DFT results

Q: What does DFT-HSE06 give for trigonal Ti2Au4Cd3 (P-3m1)?
A: The V/N is 18 Å^3/atom.

Task: estimate the r²SCAN+rVV10 result for triclinic Cd2NiC10N4O8H14Cl4 (P-1).
Answer: V/N 12 Å^3/atom

Task: estimate the PET-MAD-S 1.6+D3(BJ) (machine-learned potential) result for orthorhombic GeAsSe (Pnna) ((001)-plane biaxial strain: +0.75%).
Answer: V/N 26 Å^3/atom
Experimentally, unstrained GeAsSe (Pnna) has a volume of 24.94 Å³/atom (diffraction).

Task: estimate the DFT-HSE06 result for rhombohedral PbCdSTe (R3m) ((0001)-plane biaxial strain: +1.5%).
Answer: V/N 27 Å^3/atom

Task: estimate the DFT-r2SCAN result for rhombohedral HfPd4Al3 (R-3m).
Answer: V/N 15 Å^3/atom

Q: What does DFT-r2SCAN give for tetragonal Ba3GeS4 (P4/mmm)?
A: The V/N is 30 Å^3/atom.

Q: What does PET-OMat-S (machine-learned potential) give for monoclinic Ta3SnC4 (Pm)?
A: The V/N is 14 Å^3/atom.

Q: What does PET-OMat-S (machine-learned potential) give for rhombohedral ZrTaFe3Co (R3m)?
A: The V/N is 14 Å^3/atom.

Task: estimate the SOGGA result for rhombohedral Hg4Zn3Se2Te5 (R3m).
Answer: V/N 30 Å^3/atom

Q: What does DFT-PBEsol give for cubic TiWMn4 (F-43m)?
A: The V/N is 12 Å^3/atom.

Q: What does DFT-r2SCAN give for Ti4SnSiC2 (P-6m2)?
A: The V/N is 14 Å^3/atom.

Q: What does DFT-PBEsol give for monoclinic Li2RuO3 (C2/c) (C2 site ordering, fraction of unlike pairs = 56%) (remark: doubtful)?
A: The V/N is 9 Å^3/atom.

Q: What does DFT-HSE06 give for monoclinic Au5In (P2/m)?
A: The V/N is 18 Å^3/atom.

Q: What does DFT-r2SCAN give for orthorhombic NbCo6Ti5 (Cmmm) (pressurized to 8 GPa)?
A: The V/N is 13 Å^3/atom.

Q: What does DFT-PBEsol give for M'-YTaO4 (P2/c)?
A: The V/N is 12 Å^3/atom.
In the lab, it shows a volume of 12.25 Å³/atom (diffraction).

Task: estimate the PET-OMat-S (machine-learned potential) result for MnFePtNi5 (Amm2) (+2% uniaxial strain along [100]).
Answer: V/N 12 Å^3/atom

Q: What does DFT-PBEsol give for Hg2Ge2PAs3 (Pc)?
A: The V/N is 24 Å^3/atom.

Task: estimate the PET-OMat-S (machine-learned potential) result for orthorhombic In5N2Sb3 (Imm2) (remark: doubtful: it relaxed to a cell whose proportions differ from the given one's by over 8%).
Answer: V/N 24 Å^3/atom

Q: What does DFT-PBEsol give for tetragonal CrRhPtPd (P4mm) ((100)-plane biaxial strain: +3%)?
A: The V/N is 14 Å^3/atom.

Q: What does r²SCAN+D3(BJ) give for monoclinic SnGeBi4Te8 (Cm) (-1.5% uniaxial strain parallel to [010])?
A: The V/N is 33 Å^3/atom.

Q: What does SevenNet-l3i5 (machine-learned potential) give for trigonal CaYZn2Ga2 (P-3m1)?
A: The V/N is 21 Å^3/atom.

Q: What does DFT-r2SCAN give for LuSc2InN4 (P2/m)?
A: The V/N is 12 Å^3/atom.

Q: What does mBEEF give for trigonal RuCu2 (P-3m1)?
A: The V/N is 12 Å^3/atom.

Q: What does SevenNet-0 (machine-learned potential) give for orthorhombic Ag2ZnCl4 (Ama2)?
A: The V/N is 30 Å^3/atom.